Calculated properties

crystal, symmetry, case, method, remark, result, experiment
rhombohedral V3PtC, "R-3m, #166", -, r2SCAN, -, theoretical SOC-corrected band gap 0.00 eV, -
B0.946Ga0.054N, "P63/mmc, #194", statistically disordered mixed crystal, HSE06, "The cell didn't keep the structure that is given, since its layers have bonded to each other (one Ga-N contact between them has closed from 3.33 to 2.06 Å), so its values are those of a distorted form", theoretical SOC-corrected band gap 5.31 eV, -
monoclinic Na3TmBi2Se6, "C2/m, #12", -, HSE06, 4f levels left out, theoretical SOC-corrected band gap 1.73 eV; theoretical lowest direct bandgap including spin-orbit interaction 2.01 eV, -
rhombohedral Ra4LuIr3O12, "R-3m, #166", -, r2SCAN, -, theoretical SOC-corrected band gap 0.06 eV, -
PbTm2Se4, Pnma, -, HSE06, 4f levels left out, theoretical SOC-corrected band gap 2.13 eV; theoretical lowest direct bandgap including spin-orbit interaction 2.34 eV, -
orthorhombic Ba2Np2O7, "Imma, #74", -, r2SCAN, -, theoretical SOC-corrected band gap 0.46 eV, -
trigonal TlErMgBr6, "P-31c, #163", -, HSE06, 4f levels left out, theoretical SOC-corrected band gap 4.36 eV; theoretical lowest direct bandgap including spin-orbit interaction 4.37 eV, -
monoclinic Na3Tm2BiTe6, "C2/m, #12", -, HSE06, 4f levels left out, theoretical SOC-corrected band gap 1.83 eV; theoretical lowest direct bandgap including spin-orbit interaction 1.84 eV, -
rhombohedral Na2TlTbCl6, "R3, #146", -, r2SCAN+rVV10, 4f levels left out, theoretical SOC-corrected band gap 4.42 eV; theoretical lowest direct bandgap including spin-orbit interaction 4.44 eV, -
tetragonal Hf2FeCoIr2In2, "P-4m2, #115", -, r2SCAN, -, theoretical SOC-corrected band gap 0.00 eV, -
monoclinic Na3Tm2BiSe6, "C2/m, #12", -, HSE06, 4f levels left out, theoretical SOC-corrected band gap 2.68 eV; theoretical lowest direct bandgap including spin-orbit interaction 2.68 eV, -
monoclinic Na3Er2BiTe6, "C2/m, #12", -, HSE06, 4f levels left out, theoretical SOC-corrected band gap 1.83 eV; theoretical lowest direct bandgap including spin-orbit interaction 1.84 eV, -
orthorhombic KSr2NpO5, "Immm, #71", -, r2SCAN, -, theoretical SOC-corrected band gap 0.98 eV, -
trigonal CsPbErBr6, "P312, #149", -, HSE06, 4f levels left out, theoretical SOC-corrected band gap 3.94 eV; theoretical lowest direct bandgap including spin-orbit interaction 3.94 eV, -
orthorhombic Y2UPuO8, "Pmmm, #47", -, r2SCAN, -, theoretical SOC-corrected band gap 0.30 eV, -
rhombohedral Cs3Sm3NpS8, "R-3m, #166", -, r2SCAN+rVV10, 4f levels left out, theoretical SOC-corrected band gap 1.30 eV, -
trigonal CsCeTeSe, "P-3m1, #164", -, r2SCAN+rVV10, -, theoretical SOC-corrected band gap 0.75 eV, -
rhombohedral Ba2ZnTeO6, "R-3m, #166", -, GW (G0W0 from r2SCAN), -, theoretical SOC-corrected band gap 4.47 eV, "band gap = 3.52 eV (12-layer polytype, powder, UV-visible absorption)"
orthorhombic PbHo2S4, "Pnma, #62", -, HSE06, 4f levels left out, theoretical SOC-corrected band gap 2.71 eV; theoretical lowest direct bandgap including spin-orbit interaction 2.94 eV, -
HoBi(AsO4)2, I-4m2, -, r2SCAN, 4f levels left out, theoretical SOC-corrected band gap 3.34 eV; theoretical lowest direct bandgap including spin-orbit interaction 3.40 eV, -
monoclinic Rb2LaPuSe4, "P2/m, #10", -, r2SCAN+rVV10, -, theoretical SOC-corrected band gap 0.75 eV, -
triclinic CsPuBr5, "P-1, #2", -, r2SCAN+rVV10, -, theoretical SOC-corrected band gap 0.63 eV, -
HfNiPb, F-43m, -, HSE06, -, theoretical SOC-corrected band gap 0.27 eV, -